C8H4N2 (Pmn21): theory against experiment

Volume. Calculations give 11.37 Å³/atom with r2SCAN+rVV10. Measurements give 12.17 Å³/atom (295 K, diffraction).